formula	space group	system	theory	volume [Å³/atom]	measured
tetragonal ordered In0.75Al0.25As	#115	-	r2SCAN+D4+SOC	26.7	-
tetragonal AlAsCa4	#123	-	r2SCAN	32.2	-
tetragonal AgGaSe2	#84	-	LDA	27.1	AgGaSe2 (I-42d): volume 24.42 Å³/atom (diffraction)
cubic Al2LaSc	#225	-	PET-OMAD-S (machine-learned potential)	22.4	-
TaNb7Mo4	I4/mmm	-	HSE03	16.9	-
MgIn2GeN4	I-42m	-	PET-OMAD-S (machine-learned potential)	13.6	-
triclinic C5H3ClN2O2	#1	-	optB88-vdW	10.8	volume 11.50 Å³/atom (100 K, diffraction)
Mg5HgO6	P-3m1	-	PET-OMAD-S (machine-learned potential)	10.1	-
tetragonal GaS4SrTl	#125	-	MACE-MPA-0 (machine-learned potential)	26.0	-
half-Heusler GePtTi	#216	-1.5% biaxial strain in the (110) plane	TPSS	17.4	-
monoclinic As2Se3	#12	-3% uniaxial strain along [100]	rVV10	24.6	unstrained As2Se3 (C2/m): volume 23.13 Å³/atom (diffraction)
c-BP	-	+2% uniaxial strain along [110]	PBE0	11.7	unstrained BP (F-43m): volume 11.77 Å³/atom (diffraction)
rhombohedral AgAu2InSn2	#160	-	r2SCAN	23.3	-
trigonal Al2As3Ga	#156	-	r2SCAN	22.8	-
gamma-Ge3N4	Fd-3m	-	r2SCAN	9.9	-
tetragonal Ni2ReTi3	#123	-3% uniaxial strain along [100]	PBEsol	13.6	-
tetragonal CuTi2V	#131	-	HSE03	14.4	-
V2Sn	I4/mmm	-2% biaxial strain in the (100) plane	GAM	15.5	-
Cu2CrScO4	C2/m	-	r2SCAN	11.8	-
tetragonal Cl2MnO2Sr2	#139	+0.8% uniaxial strain along [001]	r2SCAN+rVV10	18.4	-
wurtzite TeZn	-	+1% biaxial strain in the (11-20) plane	PBEsol+D3(BJ)	28.1	unstrained TeZn (P63mc): volume 27.59 Å³/atom (diffraction)
Rb2AuI	P4/mmm	-	PBEsol	37.2	-
orthorhombic Hf2RuSi2	#71	-	PBEsol	16.0	-
orthorhombic Al2B3N5	#44	at 3 GPa	PET-OMat-S+D3(BJ) (machine-learned potential)	7.5	-
rhombohedral As4Ga3In2Sb	#160	+2% biaxial strain in the (0001) plane	PET-OMAD-S (machine-learned potential)	26.8	-
orthorhombic BiGa2S8Sb	#65	-	PBEsol	22.0	-
monoclinic O5SrTeZn	#15	-	HSE06	13.7	-
tetragonal HgLi2SnTe4	#121	-	r2SCAN	33.0	-
MgO	Fm-3m	-	PBEsol	9.4	volume 9.34 Å³/atom (diffraction)
Zn2Sn2Bi3As	C2	-	r2SCAN	32.1	-
tetragonal AgBaO4P	#82	-	MACE-MPA-0 (machine-learned potential)	19.8	-
tetragonal Ge2Nb2TaZr	#99	-	PET-OMAD-S (machine-learned potential)	17.4	-